Calculated properties

Crystal & Space group & System & experiment & Functional & Result \\
\hline
NaCuAs2O6 & R3 & - & - & r²SCAN & volume 11 Å³ per atom \\
LiGaSi2O6 & C2 & temperature: 800 & - & PET-MAD & mean linear thermal expansion from 300 K to 800 K in dynamics under a universal potential -0.6 10⁻⁶/K; largest less least expansion among the cell's axes, from 300 K to 800 K, in dynamics under a universal potential 9.5 10⁻⁶/K \\
Hg6Tl2Te7 & P4_2nm, No. 102 & - & - & r²SCAN & formation energy -0.2 eV per atom \\
BiTeI & P42/mmc & - & BiTeI (P3m1): density = 6.91 g/cm³ (experimental density) & r²SCAN+rVV10 & density 6.56 g/cm³; energy above competing phases 68 meV/atom; cohesive energy 2.51 eV/atom \\
KNi2Se2 & I4/mmm & compare: mixture & volume = 20.49 Å³/atom (300 K, diffraction) & RPBE & volume in RPBE 21.90 Å³ per atom; formation energy in RPBE -0.465 eV per atom; largest moment on an atom in RPBE 0.87 μB \\
AgK2As & Cmcm, No. 63 & - & - & GGA-PBE & density 3.51 g/cm³; energy above competing phases -34 meV/atom; cohesive energy 2.22 eV/atom \\
Ru2SnO2Cl4 & C2/m, No. 12 & - & - & HSE & calculated least direct gap 1.21 eV \\
PbRbCl3 & Pnma, No. 62 & - & - & HSE & calculated band gap 3.4 eV \\
U4As3N4 & Amm2, No. 38 & - & - & the Hubbard-I limit (on PBEsol, with multiplets scaled as the lanthanides' are) & f ion's valence in the Hubbard-I limit 4; energy to bring an electron from the filled bands into the f shell, in the Hubbard-I limit 1.7 eV \\
NaCu2O2 & Pnma & - & ordered moment = 0.56 μB (orthorhombic, powder, for Cu, neutron diffraction) & r²SCAN & largest atomic moment 0.60 μB; magnetisation 0.00 T \\
BiLiK2 & P6_3/mmc, No. 194 & - & - & GGA-PBE & calculated least direct gap 0.09 eV \\
InHg2CuTe4 & I-42m, No. 121 & - & - & r²SCAN & magnetic moment 0.0 μB per atom \\
PbNaF3 & R3c, No. 161 & - & - & r²SCAN & share of Pb s in the valence edge 32 % \\
AlNi4Ti3 & Im-3m, No. 229 & - & - & GGA-PBE & volume 13 Å³ per atom \\
BaB2C4 & Amm2, No. 38 & - & - & r²SCAN & volume 13 Å³ per atom \\
Os2Ba3O9 & R3m, No. 160 & - & - & GGA-PBE & density 7.28 g/cm³; cohesive energy 5.52 eV/atom; states at Fermi level 0.40 per eV per atom \\
Cu2LiF6 & P4_2/mnm, No. 136 & - & - & r²SCAN & volume 10 Å³ per atom \\
Cu3SbI6 & P31m, No. 157 & - & - & DD-r²SCANH with spin-orbit coupling & calculated band gap 1.8 eV \\
orthorhombic GaLuO3 & - & - & - & HSE & magnetic moment 0.0 μB per atom \\
Au3BiI6 & R-3, No. 148 & - & - & HSE & calculated least direct gap 2.89 eV \\
θ-TaN & P-6m2, No. 187 & - & volume = 10.78 Å³/atom (diffraction) & r²SCAN & volume 11 Å³ per atom \\
LuOBr & P4/nmm, No. 129 & - & - & HSE06+D3 & calculated least direct gap 5.42 eV; density 7.97 g/cm³; energy above competing phases -70 meV/atom \\
Mg6GdCa & Fm-3m, No. 225 & - & - & r²SCAN & volume 26 Å³ per atom \\
RhBaO3 & Pm-3m, No. 221 & - & - & GGA-PBEsol & density 7.54 g/cm³; states at Fermi level 0.91 per eV per atom \\
SrGeO3 & P2_12_12_1, No. 19 & - & - & the RPA on formation and cohesion (on PBEsol's orbitals) & formation energy by the RPA -2.50 eV per atom; cohesive energy by the RPA 4.97 eV per atom \\
TiHfO4 & Cmmm, No. 65 & - & TiHfO4 (orthorhombic, Pbcn): optical gap = 3.42 eV (film, annealed, indirect allowed transition, XPS Hf:Ti 0.38:0.62, optical absorption) & HSE & calculated band gap 3.7 eV \\
PbCa2 & Pnma, No. 62 & - & - & r²SCAN & volume 33 Å³ per atom \\
C5H7S2Cl & P2_1/m, No. 11 & - & - & r²SCAN+D4 & static dielectric constant 6 \\
Mn2GeS4 & Pnma & - & - & r²SCAN+rVV10 & magnetic moment 0.0 μB per atom \\
Ra2SiO4 & P-3m1, No. 164 & - & - & r²SCAN & density 7.04 g/cm³; energy above competing phases 95 meV/atom; cohesive energy 5.78 eV/atom \\
LiAlB8 & Cmmm & - & - & GGA-PBE & volume 10 Å³ per atom \\
BePt6Li & R-3, No. 148 & - & - & r²SCAN & bulk modulus 191 GPa \\